Calculated properties

Calculations on GaZnY in #44 (-1% uniaxial strain along [001]) with DFT (PBEsol) yield an a-axis lattice constant of 4.358 angstrom, a b-axis lattice constant of 7.118 angstrom, a lattice parameter c of 7.424 angstrom, a ρ of 6.461 g/cm3, a mean NN distance of 2.673 angstrom and a minimum distance from Y to its nearest neighbors of 2.994 angstrom.

Calculations on copper aluminum ditelluride in #122 with HSE06 hybrid DFT yield an a-axis lattice constant of 6.071 angstrom, a lattice parameter c of 12.01 angstrom, a ρ of 5.186 g/cm3, a mean NN distance of 2.613 angstrom, a minimum distance from Al to its nearest neighbors of 2.633 angstrom and a largest Al–ligand distance in the first coordination shell of 2.633 angstrom. In experiments on it, a = 5.976, c = 11.8 Å (chalcopyrite, 298 K) and the density is 5.5 g/cm³ (chalcopyrite).

Calculations on V2LaO6 in #12 (-1.5% biaxial strain in the (010) plane) with DFT (PBEsol) yield an a-axis lattice constant of 10.57 angstrom, a b-axis lattice constant of 3.825 angstrom, a lattice parameter c of 6.783 angstrom, a ρ of 4.220 g/cm3, a mean NN distance of 1.808 angstrom and a minimum distance from V to its nearest neighbors of 1.641 angstrom.

Calculations on ditantalum silicide in #140 (+1.6% uniaxial strain along [110]) with r2SCAN meta-GGA yield an a-axis lattice constant of 6.210 angstrom, a lattice parameter c of 5.021 angstrom, a ρ of 13.38 g/cm3, a mean NN distance of 2.597 angstrom, a minimum distance from Si to its nearest neighbors of 2.511 angstrom and a largest Si–ligand distance in the first coordination shell of 2.654 angstrom. In the lab, unstrained Ta2Si (Al2Cu type, I4/mcm) shows a density of 13.56 g/cm³. In the lab, unstrained Ta2Si (CuAl2 type, I4/mcm) shows a = 6.157, c = 5.04 Å.

With HSE06 hybrid DFT, we obtain for K3Li2Nb5O15 in P4/mbm an a-axis lattice constant of 12.62 angstrom, a lattice parameter c of 3.963 angstrom, a ρ of 4.399 g/cm3, a mean NN distance of 2.076 angstrom, a minimum distance from Li to its nearest neighbors of 2.091 angstrom and a largest Li–ligand distance in the first coordination shell of 2.232 angstrom. In the lab, K3Li2Nb5O15 (tungsten bronze, P4bm) shows a density of 4.3 g/cm³ (single crystal).

With r2SCAN meta-GGA, we obtain for Y3Mg2 in #123 (at 3 GPa) an a-axis lattice constant of 3.688 angstrom, a lattice parameter c of 19.96 angstrom, a ρ of 3.858 g/cm3, a mean NN distance of 3.256 angstrom, a minimum distance from Mg to its nearest neighbors of 3.223 angstrom and a largest Mg–ligand distance in the first coordination shell of 3.233 angstrom.

With HSE06 hybrid DFT, we obtain for TiCaP2O8 in #12 an a-axis lattice constant of 8.040 angstrom, a b-axis lattice constant of 5.213 angstrom, a lattice parameter c of 7.051 angstrom, a ρ of 3.124 g/cm3, a mean NN distance of 1.622 angstrom and a lattice angle β of the conventional cell of 91.09 degrees.

With DFT (PBEsol), we obtain for Ga2Co2Ir2MnHf in #115 an a-axis lattice constant of 4.185 angstrom, a lattice parameter c of 6.155 angstrom, a ρ of 13.48 g/cm3 and a mean NN distance of 2.568 angstrom.

With DFT (PBEsol), we obtain for Pd12Pt3Fe in #123 (at 2.5 GPa) an a-axis lattice constant of 3.852 angstrom, a lattice parameter c of 15.43 angstrom, a ρ of 13.91 g/cm3, a mean NN distance of 2.703 angstrom, a minimum distance from Pd to its nearest neighbors of 2.669 angstrom and a largest Pd–ligand distance in the first coordination shell of 2.770 angstrom.

With r2SCAN+D3(BJ), we obtain for C2H2N4O12 in #14 (-2.4% biaxial strain in the (010) plane) an a-axis lattice constant of 7.425 angstrom, a b-axis lattice constant of 7.396 angstrom, a lattice parameter c of 7.991 angstrom, a ρ of 2.094 g/cm3, a mean NN distance of 1.214 angstrom and a minimum distance from O to its nearest neighbors of 1.189 angstrom. Experiment gives C2H2N4O12 (P21/c) a = 7.549, b = 7.3, c = 8.376 Å (single crystal, 173 K, single-crystal X-ray diffraction, on the paper's own axes).

Calculations on tetrafluoroethylene in #14 (at 4 GPa) with HSE06+D3 yield an a-axis lattice constant of 4.244 angstrom, a b-axis lattice constant of 5.674 angstrom, a lattice parameter c of 5.964 angstrom, a ρ of 2.631 g/cm3, a mean NN distance of 1.313 angstrom and a minimum distance from C to its nearest neighbors of 1.311 angstrom.

Calculations on Al3Ga4N3As4 in #44 with r2SCAN meta-GGA yield an a-axis lattice constant of 3.668 angstrom, a b-axis lattice constant of 3.676 angstrom, a lattice parameter c of 35.23 angstrom, a ρ of 4.905 g/cm3, a mean NN distance of 2.188 angstrom and a minimum distance from Ga to its nearest neighbors of 2.040 angstrom.

Calculations on CH4N2O in #62 (at 4 GPa) with HSE06+D3 (remark: doubtful: two programs disagree under rVV10) yield an a-axis lattice constant of 6.710 angstrom, a b-axis lattice constant of 7.106 angstrom and a volume change of -15.69 %.

With r2SCAN meta-GGA, we obtain for Ir4ScMg in #216 (-1% uniaxial strain along [111]) an a-axis lattice constant of 7.326 angstrom, a ρ of 14.16 g/cm3, a mean NN distance of 2.723 angstrom, a minimum distance from Ir to its nearest neighbors of 2.576 angstrom, a largest Ir–ligand distance in the first coordination shell of 2.606 angstrom and an avg. transverse strain εT of 0.290 %.

With r2SCAN meta-GGA, we obtain for CuNi2AuIn2 in Cmmm (+3% uniaxial strain along [001]) an a-axis lattice constant of 5.263 angstrom, a b-axis lattice constant of 8.761 angstrom, a lattice parameter c of 4.513 angstrom, a ρ of 9.696 g/cm3, a mean NN distance of 2.598 angstrom and a minimum distance from Au to its nearest neighbors of 2.555 angstrom.

Calculations on C6H2Cl2O4 in #14 (+1% biaxial strain in the (001) plane) with HSE06+D3 yield an a-axis lattice constant of 7.705 angstrom, a b-axis lattice constant of 5.500 angstrom, a lattice parameter c of 10.38 angstrom, a ρ of 1.942 g/cm3, a mean NN distance of 1.255 angstrom and a minimum distance from C to its nearest neighbors of 1.225 angstrom. Measurements on C6H2Cl2O4 (P21/c) find a = 7.534 Å (single crystal, 100 K, single-crystal X-ray diffraction, on the paper's own axes).